DFT results

Task: estimate the PET-OMat-S (machine-learned potential) result for PbMgSeTe (P2/m).
Answer: volume 28.3 Å³ per atom

Task: estimate the EAM (force field) result for Ta3W2Mo (Cmmm) ((100) in-plane biaxial strain of -0.5%).
Answer: volume 16.7 Å³ per atom

Q: What does r2SCAN meta-GGA give for L21 VFe2Al ((001) in-plane biaxial strain of +0.5%)?
A: The volume is 11.4 Å³ per atom.

Task: estimate the r2SCAN+rVV10 result for COS (R3m) (under 4.5 GPa).
Answer: volume 15.6 Å³ per atom

Q: What does N12 give for HfTiNbPb (P4mm)?
A: The volume is 19.7 Å³ per atom.

Q: What does r2SCAN meta-GGA give for TlNiInF6 (P312)?
A: The volume is 17.2 Å³ per atom.

Task: estimate the DFT (PBEsol) result for Pd2PtCd2Se8 (C2/m).
Answer: volume 22.5 Å³ per atom

Task: estimate the PET-MAD-S 1.6 (machine-learned potential) result for In2Al4P5Sb (P3m1) ((10-10) in-plane biaxial strain of +1.5%).
Answer: volume 24.0 Å³ per atom

Q: What does HSE06 hybrid DFT give for Cs2RbAsF6 (Fm-3m)?
A: The volume is 21.4 Å³ per atom.

Q: What does r2SCAN+D3(BJ) give for Bi4As2Se3 (P-3m1) (-1.5% uniaxial strain along [1-100])?
A: The volume is 27.8 Å³ per atom.

Task: estimate the rMS-RPBEl result for HgGeH6 (Fm-3m).
Answer: volume 12.2 Å³ per atom

Q: What does r2SCAN meta-GGA give for WSn2 (Fddd)?
A: The volume is 20.9 Å³ per atom.

Task: estimate the HSE06 hybrid DFT result for Cs2AgBiCl6 double perovskite ((001) in-plane biaxial strain of -0.75%).
Answer: volume 32.1 Å³ per atom
In the lab, unstrained Cs2AgBiCl6 (Fm-3m) shows a volume of 31.43 Å³/atom (293 K, diffraction).

Q: What does r2SCAN meta-GGA give for Ir2GaB (Cmcm)?
A: The volume is 12.4 Å³ per atom.

Task: estimate the r2SCAN+rVV10 result for MnFe2Ge3 (Cmmm).
Answer: volume 14.6 Å³ per atom

Q: What does MACE-MPA-0 (machine-learned potential) give for Nb2Mo3 (R-3m)?
A: The volume is 16.6 Å³ per atom.

Task: estimate the r2SCAN meta-GGA result for Cd4BeSTe4 (R3m).
Answer: volume 30.6 Å³ per atom

Task: estimate the MEAM (force field) result for CoCu11 (C2/m).
Answer: volume 11.8 Å³ per atom

Task: estimate the MACE-MPA-0 (machine-learned potential) result for SrCoCdGa2 (P4/mmm).
Answer: volume 21.8 Å³ per atom

Q: What does PET-MAD-S 1.6 (machine-learned potential) give for BaZnGa2Ge (I-4m2)?
A: The volume is 22.0 Å³ per atom.

Task: estimate the r2SCAN+SOC result for Cu3IrZn8 (Pm-3m).
Answer: volume 15.8 Å³ per atom

Q: What does DFT (PBEsol) give for Ru7Pt (Fmm2) ([010] axis strained uniaxially by +2%)?
A: The volume is 13.7 Å³ per atom.

Task: estimate the r2SCAN meta-GGA result for Mg5HgSSe5 (R3).
Answer: volume 26.1 Å³ per atom

Task: estimate the r2SCAN meta-GGA result for ordered Zn0.25Hg0.75Se0.5Te0.5 (Cmm2).
Answer: volume 30.7 Å³ per atom

Task: estimate the SevenNet-l3i5 (machine-learned potential) result for MnAl (Pm-3m) ((001) in-plane biaxial strain of +1.6%).
Answer: volume 12.9 Å³ per atom

Q: What does BEEF-vdW give for Hg3Pb2S2Te3 (Cm)?
A: The volume is 36.1 Å³ per atom.

Q: What does DFT (PBEsol) give for La4Au3Ge (Pmm2)?
A: The volume is 26.6 Å³ per atom.

Q: What does HSE06+D3 give for NOClF4 (I4cm) (under 2 GPa)?
A: The volume is 13.3 Å³ per atom.

Q: What does DFT (PBEsol) give for UBiTe (P4/nmm) ((001) in-plane biaxial strain of +2%)?
A: The volume is 28.9 Å³ per atom.

Q: What does HSE06 hybrid DFT give for InGaAlSb3 (Cm) (+1.5% uniaxial strain along [001])?
A: The volume is 31.2 Å³ per atom.

Q: What does LAK give for ScSb (Pm-3m)?
A: The volume is 24.4 Å³ per atom.
Measurements on ScSb (Fm-3m) find a volume of 25.14 Å³/atom (diffraction).

Q: What does DFT (PBEsol) give for Cs2SiS3 (C2/m) ([100] axis strained uniaxially by +3%)?
A: The volume is 33.0 Å³ per atom.